compound & space group & case & theory & result & observed \\
\hline
graphite (carbon) & P6$_3$/mmc & under uniaxial strain of +2% in the [1$\bar{1}$00] direction & r²SCAN+rVV10 & a 2.490 Å; c lattice constant 6.686 Å; theoretical density 2.248 g/cm^3; mean nearest-neighbour distance 1.423 Å; shortest C–neighbor distance in the first coordination shell 1.423 Å; maximum first-shell C–neighbour separation r$_{max}$ 1.442 Å & unstrained C (2H graphite, P63/mmc): a = 2.46, c = 6.708 Å; unstrained C (lonsdaleite (hexagonal diamond), P63/mmc): density 3.51 g/cm³ (calculated density) \\
MgTiGa2 & P4/mmm & +0.8% uniaxial strain along [001] & DFT (r2SCAN) & a 4.069 Å; c lattice constant 3.925 Å; theoretical density 5.408 g/cm^3; mean nearest-neighbour distance 2.827 Å; shortest Ti–neighbor distance in the first coordination shell 2.827 Å; maximum first-shell Ti–neighbour separation r$_{max}$ 2.877 Å & - \\
Heusler GaNi$_2$Ti & Fm$\bar{3}$m & - & DFT (r2SCAN) & a 5.833 Å; theoretical density 7.866 g/cm^3; mean nearest-neighbour distance 2.526 Å & a = 5.88 Å (diffraction) \\
MnSrCs$_2$Br$_6$ & P$\bar{3}$m1 & - & hybrid DFT (HSE06) & a 7.940 Å; c lattice constant 7.345 Å; theoretical density 3.676 g/cm^3; mean nearest-neighbour distance 2.959 Å & - \\
epsilon-indium monoselenide & - & - & r²SCAN+D3(BJ) & a 4.023 Å; c lattice constant 16.89 Å; theoretical density 5.439 g/cm^3; mean nearest-neighbour distance 2.645 Å; shortest In–neighbor distance in the first coordination shell 2.644 Å; maximum first-shell In–neighbour separation r$_{max}$ 2.786 Å & a = 4.005, c = 16.64 Å (X-ray diffraction); InSe (phase not stated): density 5.55 g/cm³ \\
white P & P-1 & - & r²SCAN+D3(BJ) & a 5.481 Å; b-axis length 10.77 Å; c lattice constant 10.91 Å; theoretical density 1.990 g/cm^3; mean nearest-neighbour distance 2.188 Å; shortest P–neighbor distance in the first coordination shell 2.186 Å & a = 5.479, b = 10.786, c = 10.962 Å (on the paper's own axes), density 1.88 g/cm³ (β white, low-temperature phase, actual measurement temperature unclear) \\
BiLa$_3$Sc$_4$O$_{12}$ & P1 & - & DFT (r2SCAN) & a 5.743 Å; b-axis length 5.747 Å; c lattice constant 9.963 Å; theoretical density 6.157 g/cm^3; mean nearest-neighbour distance 2.135 Å; shortest O–neighbor distance in the first coordination shell 2.029 Å & - \\
GaIn$_4$AsSb$_4$ & Imm2 & - & DFT (r2SCAN) & a 4.516 Å; b-axis length 4.516 Å; c lattice constant 31.91 Å; theoretical density 5.567 g/cm^3; mean nearest-neighbour distance 2.740 Å; shortest Sb–neighbor distance in the first coordination shell 2.693 Å & - \\
Rb2NaCaF6 & Fm-3m & at 9 GPa & DFT (r2SCAN) & a 8.388 Å; theoretical density 3.917 g/cm^3; mean nearest-neighbour distance 2.252 Å; shortest Na–neighbor distance in the first coordination shell 2.066 Å; maximum first-shell Na–neighbour separation r$_{max}$ 2.066 Å; (V − V$_0$)/V$_0$ -14.84 % & - \\
GaIn$_3$P$_2$Sb$_2$ & R3m & under biaxial strain of +2.4% in the (0001) plane & DFT (r2SCAN) & a 4.430 Å; c lattice constant 42.02 Å; theoretical density 5.019 g/cm^3; mean nearest-neighbour distance 2.597 Å; shortest In–neighbor distance in the first coordination shell 2.568 Å; maximum first-shell In–neighbour separation r$_{max}$ 2.831 Å & - \\
Al$_2$InScN$_4$ & C2/m & under biaxial strain of +1% in the (001) plane & DFT (r2SCAN) & a 10.32 Å; b-axis length 3.094 Å; c lattice constant 5.233 Å; theoretical density 5.452 g/cm^3; mean nearest-neighbour distance 2.098 Å; shortest Al–neighbor distance in the first coordination shell 2.045 Å & - \\
TaZrSeTe$_3$ & P3m1 & under biaxial strain of -0.5% in the (0001) plane & r²SCAN+D3(BJ) & a 3.767 Å; c lattice constant 13.35 Å; theoretical density 7.432 g/cm^3; mean nearest-neighbour distance 2.770 Å; shortest Zr–neighbor distance in the first coordination shell 2.666 Å; maximum first-shell Zr–neighbour separation r$_{max}$ 2.887 Å & - \\